Calculated properties

Formula; Symmetry; System; Theory; Remark; Result; experiment
tetragonal Hf3O8Sn; I-42m, no. 121; -; PBE; -; "mass per unit volume 9.377 g/cm3; mean nearest-neighbour distance 2.046 Å; cell length a 5.109 Å; c-axis lattice parameter 10.62 Å; average distance from the Sn site to its 4 nearest neighbors 1.997 Å"; -
hexagonal InS4SnTa2; P-6m2, no. 187; -; PBEsol; -; "mass per unit volume 7.366 g/cm3; mean nearest-neighbour distance 2.540 Å; cell length a 3.285 Å; c-axis lattice parameter 34.92 Å; average distance from the In site to its 2 nearest neighbors 2.827 Å"; -
monoclinic ordered TiTa0.5Nb0.5O4; C2/m, no. 12; -; PBE; -; "mass per unit volume 6.035 g/cm3; mean nearest-neighbour distance 2.011 Å; cell length a 9.534 Å; cell parameter along the b axis 6.028 Å; c-axis lattice parameter 4.766 Å; conventional unit-cell parameter β 91.14 °"; -
orthorhombic Co9NbTaTi; Amm2, no. 38; -2% uniaxial deformation along [100]; PBE; doubtful: the cells may be in different spin or electronic states, so their differences needn't come from the stated change; "mass per unit volume 10.07 g/cm3; average Poisson strain 0.344 %"; -
triclinic ordered Hf0.75Zr0.25Se2; P-1, no. 2; -; r²SCAN+D3(BJ); -; "mass per unit volume 6.911 g/cm3; mean nearest-neighbour distance 2.663 Å; cell length a 7.519 Å; cell parameter along the b axis 9.727 Å; c-axis lattice parameter 9.731 Å"; -
rhombohedral AgGaO2; R3m, no. 160; -; PBEsol; -; "mass per unit volume 6.575 g/cm3; mean nearest-neighbour distance 1.936 Å; cell length a 3.144 Å; c-axis lattice parameter 18.55 Å; average distance from the Ag site to its 3 nearest neighbors 2.276 Å"; -
RuBi2; Pnnm; -; r2SCAN; -; "mass per unit volume 11.91 g/cm3; mean nearest-neighbour distance 2.732 Å; cell length a 6.221 Å; cell parameter along the b axis 6.968 Å; c-axis lattice parameter 3.338 Å; average distance from the Bi site to its 6 nearest neighbors 3.001 Å"; -
rhombohedral AgLiNbO6Ta; R3, no. 146; -; PBE; -; "mass per unit volume 6.724 g/cm3; mean nearest-neighbour distance 1.980 Å; cell length a 5.430 Å; c-axis lattice parameter 14.06 Å; average distance from the Ag site to its 6 nearest neighbors 2.550 Å"; -
spinel Co3S4; -; +2.25% biaxial strain parallel to (001); PBEsol; -; "mass per unit volume 5.190 g/cm3; mean nearest-neighbour distance 2.144 Å; minimum first-shell distance around Co 2.112 Å; d_max from Co to its first coordination shell 2.246 Å; lattice strain Δd/d0 of the (001) planes -2.439 %"; unstrained Co3S4 (linnaeite, spinel type, Fd-3m): density 4.8772 g/cm³ (298 K, X-ray diffraction)
orthorhombic Al2O3; Fdd2, no. 43; -; PBE; -; "mass per unit volume 3.934 g/cm3; mean nearest-neighbour distance 1.823 Å; cell length a 9.097 Å; cell parameter along the b axis 13.72 Å; c-axis lattice parameter 2.757 Å; average distance from the Al site to its 4 nearest neighbors 1.917 Å"; Al2O3 (corundum, R-3c): density 3.98 g/cm³
KLaSn2O6; P4/mmm; -; PBEsol; -; "mass per unit volume 6.339 g/cm3; mean nearest-neighbour distance 2.185 Å; cell length a 4.048 Å; c-axis lattice parameter 8.176 Å; average distance from the Sn site to its 6 nearest neighbors 2.046 Å"; -
BaPbHfZrO6; I-4; -; r2SCAN; -; "mass per unit volume 8.236 g/cm3; mean nearest-neighbour distance 2.213 Å; cell length a 5.851 Å; c-axis lattice parameter 8.365 Å; average distance from the Pb site to its 4 nearest neighbors 2.687 Å"; -
C15 Ir2Sc; -; +0.8% biaxial strain parallel to (110); PBE; -; "mass per unit volume 13.90 g/cm3; mean nearest-neighbour distance 2.765 Å; minimum first-shell distance around Ir 2.602 Å; d_max from Ir to its first coordination shell 2.639 Å; lattice strain Δd/d0 of the (110) planes -0.615 %"; -
tr6-CaGe2; -; -; PBEsol; -; "mass per unit volume 4.452 g/cm3; mean nearest-neighbour distance 2.691 Å; cell length a 3.992 Å; c-axis lattice parameter 30.06 Å; average distance from the Ge site to its 3 nearest neighbors 2.540 Å"; a = 3.99, c = 30.645 Å (6-layer polytype, powder, X-ray diffraction)
tetragonal Al2LuO6Sc; I-42m, no. 121; -; PBEsol; -; "mass per unit volume 6.434 g/cm3; mean nearest-neighbour distance 1.927 Å; cell length a 5.128 Å; c-axis lattice parameter 7.261 Å; average distance from the Lu site to its 20 nearest neighbors 2.810 Å"; -
orthorhombic GaInLaPd; Cmmm, no. 65; -; PBEsol; -; "mass per unit volume 7.918 g/cm3; mean nearest-neighbour distance 2.736 Å; cell length a 4.342 Å; cell parameter along the b axis 18.91 Å; c-axis lattice parameter 4.392 Å; average distance from the Pd site to its 6 nearest neighbors 2.768 Å"; -
monoclinic AlAs2B3Bi2; Cm, no. 8; -; PBE; -; "mass per unit volume 6.638 g/cm3; mean nearest-neighbour distance 2.218 Å; cell length a 12.94 Å; cell parameter along the b axis 3.672 Å; c-axis lattice parameter 6.722 Å; conventional unit-cell parameter β 100.6 °"; -
rhombohedral K4P2Pb; R-3m, no. 166; -; PBEsol; -; "mass per unit volume 2.724 g/cm3; mean nearest-neighbour distance 3.033 Å; cell length a 5.603 Å; c-axis lattice parameter 28.63 Å; average distance from the Pb site to its 2 nearest neighbors 2.640 Å"; -
tetragonal Mn2O3S3Y2; P-4m2, no. 115; -; PBEsol; -; "mass per unit volume 4.603 g/cm3; mean nearest-neighbour distance 2.173 Å; cell length a 3.693 Å; c-axis lattice parameter 11.42 Å; average distance from the Mn site to its 5 nearest neighbors 2.060 Å"; -
tetragonal BaP2Pd2; I4/mmm, no. 139; initialized in the I4/mmm phase; PBEsol; -; "mass per unit volume 7.475 g/cm3; mean nearest-neighbour distance 2.589 Å; cell length a 4.322 Å; c-axis lattice parameter 9.804 Å; shortest Pd nearest-neighbor distance 2.517 Å"; -
cubic AlCr4CuTe8; F-43m, no. 216; +2.4% uniaxial deformation along [110]; PBE; -; "mass per unit volume 5.901 g/cm3; mean nearest-neighbour distance 2.671 Å; minimum first-shell distance around Cu 2.636 Å; d_max from Cu to its first coordination shell 2.636 Å; average Poisson strain -0.747 %"; -
wurtzite GaP; P6_3mc, no. 186; -; r2SCAN; -; "mass per unit volume 4.129 g/cm3; mean nearest-neighbour distance 2.358 Å; cell length a 3.841 Å; c-axis lattice parameter 6.337 Å; average distance from the Ga site to its 4 nearest neighbors 2.360 Å"; "GaP (F-43m): density 4.13 g/cm³ (theoretical density); GaP (P63mc): a = 3.839, c = 6.34 Å (nanostructure, powder X-ray diffraction)"
PbGe2; P-6m2; -; PBE; -; "mass per unit volume 6.539 g/cm3; mean nearest-neighbour distance 2.600 Å; cell length a 4.356 Å; c-axis lattice parameter 21.79 Å; average distance from the Pb site to its 4 nearest neighbors 2.769 Å"; -
monoclinic Ba4Cl3Mg2P3; C2/m, no. 12; -; PBEsol; -; "mass per unit volume 3.540 g/cm3; mean nearest-neighbour distance 2.763 Å; cell length a 18.42 Å; cell parameter along the b axis 4.394 Å; c-axis lattice parameter 9.546 Å; conventional unit-cell parameter β 104.5 °"; -